Simulation summary

In experiments on Nb3Ga (Pm-3n), the band gap is 0 eV (a metal, no gap). At the LAK level, A15 Nb3Ga shows a calculated band gap of 0.00 eV.
According to PBEsol, CaCN2 (calcium carbodiimide) (R-3m, rhombohedral) has a calculated band gap of 3.51 eV.
According to WC, ZnHgS2 (P-4m2, tetragonal) has a calculated band gap of 0.45 eV.
At the PBEsol level, AlBN2 (R3m) (-0.5% uniaxial strain along [0001]) shows a calculated band gap of 3.04 eV.
In experiments on MgZn2O3 (alloy, P63mc), the band gap is 3.99 eV (film, optical transmission). According to HSE06, MgZn2O3 (I4/mmm) (-0.75% uniaxial strain along [001]) has a calculated band gap of 3.42 eV.
When unstrained CaZn2Sb2 (P-3m1) is measured, the band gap is 0.26 eV (polycrystal, thermal gap from the Seebeck maximum). At the r²SCAN level, CaZn2Sb2 (P-3m1, trigonal) (-0.5% biaxial strain parallel to (0001)) shows a calculated band gap of 0.20 eV.
According to PBE0@PBE, InGaB2N4 (I-4, tetragonal) has a calculated band gap of 4.62 eV.
In the lab, unstrained ZnO (zinc blende, F-43m) shows a band gap of 3.27 eV. According to revPBE, zinc-blende ZnO (uniaxial [111] strain of -4.5%) has a calculated band gap of 0.59 eV.
According to PBEsol, GaIn2 (Fm-3m) has a calculated band gap of 0.00 eV.
As measured, HfSiO4 (amorphous) at ambient pressure has a band gap of 6.0 eV. At the PBE level, HfSiO4 (I41/amd) (at 6 GPa) shows a calculated band gap of 5.39 eV.
Experiment gives unstrained BN (cubic, F-43m) a band gap of 6.0 eV. At the HSE06@PBE level, BN (F-43m) (+3.6% uniaxial strain along [001], other dimensions held) shows a calculated band gap of 5.50 eV.
According to PBEsol, TiNi2Ga (Fm-3m, cubic) (at the lattice parameters of TiNi2Sn) has a calculated band gap of 0.00 eV.